Computed values

crystal  symmetry  case  observed  functional  remark  result
tetragonal CoFePt  I4mm  (100) surface, 6.7 Å film  -  GGA-PBEsol  -  work function φ 4.6 eV
monoclinic ordered In0.8Ga0.2As  Cm  Va(In)⁰ (site 4 of 4), 30-atom cell  In0.8Ga0.2As (alloy, zinc blende, F-43m): band gap 0.52 eV (film, 300 K, photoluminescence)  HSE06  doubtful: the moment doesn't fit the electron count, so bands are partly filled on this k-mesh  theoretical max. energy gap near EF 0.210 eV; theoretical highest occupied to lowest unoccupied eigenvalue gap 0.000 eV; net magnetic moment of the simulation cell (spin only) 0.751 Bohr magnetons; maximum atom-resolved spin moment 0.286 Bohr magnetons
zinc blende ZnTe  -  (110) surface, 12.8 Å film  ionisation energy 5.76 eV ((110) face)  HSE06@PBE  -  ionization potential (IP) 5.6 eV
orthorhombic ordered Hf0.5ZrTi0.5N  Amm2  S(N) (next to 2 Hf, 2 Ti and 2 Zr), 1 in 8  -  vdW-DF  doubtful: it includes the strain energy of another functional's geometry  substitution energy 1.4 eV
tetragonal AuGa2Zr  P4/mmm  Va(Ga)⁰, 32-atom cell  -  GGA-PBEsol  -  near-Fermi-level density of states (DOS, window half-width ≈ 0.4 eV) 0.445 states/eV per atom
hexagonal CaHg2  P6/mmm  -  -  r²SCAN+D3(BJ)-ATM+SOC  -  atomic volume 24 Å3/atom
orthorhombic MgNi5  Cmmm  (010) surface, 10.7 Å film  -  r²SCAN  -  work function φ 4.7 eV
cubic AlCoNbNi  F-43m  (110) surface, 4.2 Å film  -  PBEsol+SOC  -  magnetic moment per atom 0.2 Bohr magnetons per atom
monoclinic La3Sn2Tl4  C2/m  -  -  r²SCAN  -  average distance between Tl and its 6 nearest neighbours 3.122 angstrom
Pb4CdS5  I4  -  -  HSE06  -  theoretical direct band gap 1.562 eV
tetragonal CuInPt2  I4/mmm  Cu(Pt)⁰, 32-atom cell, from the pure elements  -  r²SCAN  -  ΔEf 0.8 eV
monoclinic AlO4W  C2/m  Pb(W), 1 in 8  -  TPSS  -  theoretical max. energy gap near EF 1.091 eV; theoretical highest occupied to lowest unoccupied eigenvalue gap 1.091 eV
monoclinic Al2O7V2  C2/c  (001) surface, 4.8 Å film  -  r²SCAN+D3(BJ)-ATM  -  magnetic moment per atom 0.2 Bohr magnetons per atom
rhombohedral CoCuLa2O6  R-3  (11-20) surface, 10.9 Å film  -  r²SCAN+rVV10  doubtful: it includes the strain energy of another functional's geometry  E_surf 1.3 J/m²
CdZnSeTe  I212121  neutral Te vacancy (site 2 of 2), 32-atom cell, from the pure elements  -  optB88-vdW  doubtful: it includes the strain energy of another functional's geometry  ΔEf 2.4 eV
trigonal Cl6CsInZn  P312  -  -  BEEF-vdW  doubtful  mh* (harmonic average over directions) 3.416 mₑ
Hg4ZnCd5S6Te4  Cm  -  -  GGA-PBEsol  -  ΔE_mix vs. R3m Hg2Cd3S3Te2 and R3m Hg2Zn3S3Te2 -9.776 meV/atom
Mg4Zr4ZnCd  Cmmm  -  -  SG4  -  formation energy -0.1 eV atom⁻¹
monoclinic Mo2NbW5  C2/m  H(i)⁰, 24-atom cell, from the pure elements  -  HSE06  doubtful: it includes the strain energy of another functional's geometry  ΔEf 0.4 eV
monoclinic barium carbide  C2/c  (010) surface, 9.4 Å film  -  GGA-PBEsol  -  ionization potential (IP) 3.9 eV
orthorhombic B4Ta3  Immm  Bi(Ta) (7-fold site), 1 in 15  -  r²SCAN  -  lattice parameter along the a axis 3.126 angstrom; b-axis length 3.340 angstrom; unit cell dimension c 14.19 angstrom; average distance from the dopant site to its 7 nearest neighbors 2.593 angstrom; change in average atomic volume 2.758 %
La6BiSe5  C2/m  (010) surface, 13.0 Å film  -  r²SCAN  -  work function φ 2.2 eV
Zr4InN3  P63/mmc  P substituting for N (site 2 of 2), 1 in 18  -  TM  -  near-Fermi-level density of states (DOS, window half-width ≈ 0.4 eV) 0.295 states/eV per atom
monoclinic ordered In0.6Al0.4P  C2/m  -  In0.6Al0.4P (alloy, P63mc): band gap 2.23 eV (nanostructure, 300 K, photoluminescence)  HSE06  -  theoretical E_gap 0.0 eV
monoclinic AsBBa2Pd6  C2/m  Va(Pd)⁰, 30-atom cell, from the pure elements  -  PET-MAD-S 1.6 (machine-learned potential)  -  ΔEf 0.9 eV
monoclinic Au2La2Ni  C2/m  (010) surface, 8.0 Å film  -  GGA-PBEsol  -  near-Fermi-level density of states (DOS, window half-width ≈ 0.2 eV) 0.708 states/eV per atom
LaGd2Al3F18  Immm  -  -  HISS  -  CBM effective mass 0.64 mₑ
tetragonal AgCu3Ti4Zr4  I4mm  -  -  EAM (force field)  doubtful: it relaxed to a cell whose proportions differ from the given one's by over 8%  K0 114 GPa
tetragonal GeZr2  I4/mcm  (101) surface, 6.2 Å film  -  PET-MAD-S 1.6 (machine-learned potential)  -  E_surf 1.8 J/m²
LiCuAl2Se4  I-42m  neutral Li vacancy, 32-atom cell  -  HSE06  -  theoretical max. energy gap near EF 2.065 eV; theoretical highest occupied to lowest unoccupied eigenvalue gap 0.000 eV; maximum atom-resolved spin moment 0.145 Bohr magnetons
trigonal O6Ru2Sr  P-31m  (10-11) surface, 10.2 Å film  -  GGA-PBEsol  -  work function φ 4.9 eV
monoclinic ordered Sc1.5Al1.5NO3  C2/m  Va(Sc)⁰ (6-fold site), 28-atom cell  -  evGW@r²SCAN  -  theoretical highest occupied to lowest unoccupied eigenvalue gap 2.068 eV